Computed values

crystal  space group  case  method  result  observed
InAlN2  Cm, monoclinic  uniaxially strained by -3% along [100]  LDA  lattice parameter along the a axis 11.66 Å; b lattice parameter 3.303 Å; c 5.705 Å; crystal density 5.735 g/cm³; avg. NN distance r_NN 1.935 Å; shortest bond length from In to its first coordination sphere 2.070 Å  -
ScAlN2  Cm, monoclinic  -  r2SCAN  lattice parameter along the a axis 5.853 Å; b lattice parameter 10.08 Å; c 4.928 Å; crystal density 3.425 g/cm³; avg. NN distance r_NN 1.936 Å; lattice parameter β (conventional cell) 90.04 °  -
SnGeTe2  P4/mmm, tetragonal  under biaxial strain of +3% in the (001) plane  r2SCAN  lattice parameter along the a axis 4.503 Å; c 6.175 Å; crystal density 5.922 g/cm³; avg. NN distance r_NN 3.088 Å; shortest bond length from Te to its first coordination sphere 3.088 Å; maximum distance from Te to its first-shell neighbors 3.184 Å  -
Cd2LaTaN4  I-4m2, tetragonal  pressure: 12 GPa  PBEsol  lattice parameter along the a axis 4.477 Å; c 10.40 Å; crystal density 9.571 g/cm³; avg. NN distance r_NN 2.173 Å; shortest bond length from La to its first coordination sphere 2.314 Å; maximum distance from La to its first-shell neighbors 2.570 Å  -
KBiZr2O6  C2/m  +1.5% biaxial strain in the (010) plane  PBE  lattice parameter along the a axis 12.07 Å; b lattice parameter 5.735 Å; c 6.030 Å; crystal density 4.580 g/cm³; avg. NN distance r_NN 2.124 Å; shortest bond length from O to its first coordination sphere 1.918 Å  -
Sr4MgTi3O10  I-4m2, tetragonal  -  PBEsol  lattice parameter along the a axis 3.880 Å; c 31.06 Å; crystal density 4.819 g/cm³; avg. NN distance r_NN 2.093 Å  -
Zr5Al2C3  R-3m, rhombohedral  -  PBEsol  lattice parameter along the a axis 3.303 Å; c 51.44 Å; crystal density 5.599 g/cm³; avg. NN distance r_NN 2.425 Å; shortest bond length from C to its first coordination sphere 2.240 Å; maximum distance from C to its first-shell neighbors 2.367 Å  -
InGaSe2  I4/mcm, tetragonal  -  LDA  lattice parameter along the a axis 7.796 Å; c 6.213 Å; crystal density 6.024 g/cm³; avg. NN distance r_NN 2.593 Å  a = 8.051, c = 6.317 Å (X-ray diffraction)
GeSi5N8  Pm, monoclinic  under biaxial strain of -2.4% in the (001) plane  PBE  lattice parameter along the a axis 7.536 Å; b lattice parameter 2.885 Å; c 7.799 Å; crystal density 3.635 g/cm³; avg. NN distance r_NN 1.734 Å; shortest bond length from N to its first coordination sphere 1.717 Å  -
rhombohedral Bi  R-3m, rhombohedral  -  PBE  lattice parameter along the a axis 4.582 Å; c 12.16 Å; crystal density 9.416 g/cm³; avg. NN distance r_NN 3.108 Å  a = 4.55, c = 11.862 Å (rhombohedral), density = 9.807 g/cm³ (rhombohedral, 299 K)
TaNbP2  Imm2, orthorhombic  under biaxial strain of -1% in the (010) plane  PBEsol  lattice parameter along the a axis 3.274 Å; b lattice parameter 3.349 Å; c 11.18 Å; crystal density 9.097 g/cm³; avg. NN distance r_NN 2.503 Å; shortest bond length from P to its first coordination sphere 2.496 Å  -
Co2HfGa2  I4/mmm  -1% uniaxial strain along [001]  PBEsol  lattice parameter along the a axis 3.847 Å; c 9.543 Å; crystal density 10.25 g/cm³; avg. NN distance r_NN 2.412 Å; shortest bond length from Hf to its first coordination sphere 2.962 Å; maximum distance from Hf to its first-shell neighbors 3.065 Å  -
Li7TaO6  R3  -  PBEsol  lattice parameter along the a axis 5.532 Å; c 14.56 Å; crystal density 4.204 g/cm³; avg. NN distance r_NN 1.919 Å; shortest bond length from Ta to its first coordination sphere 1.988 Å; maximum distance from Ta to its first-shell neighbors 2.029 Å  -